DFT results

compound, symmetry, experiment, theory, remark, result
Cu2GaInS4, I-4, -, r2SCAN meta-GGA, -, shear modulus 32.3 GPa; Young's modulus 85.2 GPa; Poisson ratio 0.32; density 4.59 g/cm³; hydrostatic bulk modulus 79.1 GPa; universal anisotropy index 0.90
As2Pd4Y, Cmmm, -, r2SCAN meta-GGA, -, permittivity at 633 nm (ε1) -1.4; permittivity at 633 nm (ε2) 17
Sr2LuWO6, C2/m, -, r2SCAN+U, -, electron mass (at 4° from the normal to the bc plane) 0.66 m_e; electron mass (at 4° from c) 1.3 m_e; electron mass (along b) 1.3 m_e
ErNiSi3, Cmmm, "volume = 16.12 Å³/atom (295 K, diffraction)", r2SCAN meta-GGA, -, volume 15.9 Å³ per atom
PdRh2Y5, I4/mcm, -, r2SCAN meta-GGA, -, states at the Fermi level per eV per atom of its element (Y 4d) 0.94; states at the Fermi level per eV per atom of its element (Rh 4d) 0.23; states at the Fermi level per eV per atom of its element (Pd 4d) 0.15
DyLi2S4Sb, P2/m, -, r2SCAN shifted to the HSE06 gap, 4f levels left out, calculated onset above band gap 0.49 eV; onset of direct absorption at 10 per μm 3.15 eV; direct absorption at 589 nm 0.00 per μm; efficiency of an ideal solar cell 0.5 μm thick by direct absorption 9.5 %
Ag5O4PSe, P4/nmm, -, r2SCAN meta-GGA, -, "electrons per atom (filled shells, Se 4p) 4.7; band centre from the valence band top (filled shells, Se 4p) -3.27 eV"
Ge3Sc8SeTe4, R-3m, -, r2SCAN meta-GGA, -, bulk modulus 74 GPa
Co7Pd, Fm-3m, -, r2SCAN meta-GGA, -, nearest neighbours (Co–Co) 2.53 Å; nearest neighbours (Co–Pd) 2.53 Å
Br6CdInNa, P312, -, r2SCAN+rVV10 shifted to the HSE06 gap, -, onset of direct absorption at 1 per μm 3.66 eV; calculated onset above band gap 0.11 eV; onset of direct absorption at 10 per μm 4.46 eV; direct absorption at 589 nm 0.00 per μm; efficiency of an ideal solar cell 0.5 μm thick by direct absorption 0.7 %
GeSr3Te4, Pmn21, -, r2SCAN+rVV10, -, shear modulus 18.5 GPa; Young's modulus 47.0 GPa; Poisson ratio 0.27; density 4.92 g/cm³; hydrostatic bulk modulus 33.8 GPa; universal anisotropy index 2.0
GeN5TaY2, Cmc21, -, r2SCAN meta-GGA, -, electron mass (along a) 0.20 m_e; electron mass (along c) 0.75 m_e; electron mass (along b) 1.1 m_e
PtSe2TeY4, P2/m, -, r2SCAN+rVV10, -, resistivity times mean free path along worst axis 33.3 ×10⁻¹⁶ Ω m²
Br2Cl4Rb2U, C2/m, -, r2SCAN+U, -, "sizes of spin moments (with spin-orbit coupling, U) 1.77 μB; net spin moment (with spin-orbit coupling) 1.90 μB per formula unit"
C20H17NO8S2, P1, -, r2SCAN+rVV10, -, calculated band gap 2.80 eV
Ni2Sn2Sr, C2/m, -, r2SCAN meta-GGA, -, reflectance (450 nm) 37 %; reflectance (550 nm) 47 %; reflectance (633 nm) 53 %; reflectance (650 nm) 55 %